First-principles data

| formula | symmetry | system | observed | theory | remark | result |
|---|---|---|---|---|---|---|
| HfPtCuZn | #216 | - | - | PBEsol | - | lowest Γ-point phonon frequency excluding acoustic modes (imaginary reported as negative) 100.4 cm^-1 |
| MnRh2Al3 | P4/mmm | -0.75% biaxial strain in the (001) plane | - | LDA (VWN) | - | magnetic moment per atom 0.36 μB/atom |
| Mo2PtB2 | #71 | - | - | LDA | - | calculated band gap E_g 0.00 eV |
| Ag2CuSbS4 | #82 | - | - | PBEsol | - | volume per atom 21.7 A^3/atom |
| Cd4Zn2SeS3Te2 | #5 | -3% biaxial strain in the (001) plane | - | PBEsol | - | calculated minimum direct energy gap 0.592 eV |
| LiSc2NbO6 | #146 | +3% biaxial strain in the (0001) plane | - | PBEsol | - | calculated band gap E_g 3.65 eV |
| orthorhombic VIr | - | - | volume = 13.67 Å³/atom (diffraction) | SG4 | - | volume per atom 13.4 A^3/atom |
| Y3Te2Se | #164 | - | - | LDA | - | calculated band gap E_g 0.00 eV |
| ordered GaTe0.5S0.5 | #164 | +6.75% shear strain between [1-100] and [0001] | - | r2SCAN+D3(BJ) | - | average nearest-neighbor distance ⟨d_NN⟩ 2.459 Å; minimum distance from S to its nearest neighbors 2.406 Å; distance from S to its farthest first-shell neighbor 2.412 Å |
| Sn4GeSe6 | #12 | - | - | AM05 | doubtful: it includes the strain energy of another functional's geometry | ΔE_f -0.35 eV per atom |
| CsNaCdSnS4 | #82 | - | - | PET-OMAD-S (machine-learned potential) | - | modulus of rigidity (Hill average) 10.94 GPa; Young's modulus (Voigt–Reuss–Hill average) 28.87 GPa; elastic stiffness c11 55.61 GPa; elastic stiffness c12 27.99 GPa; elastic stiffness c13 18.54 GPa; elastic stiffness c33 25.20 GPa |
| TaPdNi2Ge2 | P4mm | - | - | PBEsol | - | magnetic moment per atom 0.04 μB/atom |